DFT results

At the rVV10 level, C5H5NO in No. 92 shows a volume of 9 Å³ per atom. Experimentally, it has a volume of 8.82 Å³/atom (295 K, diffraction).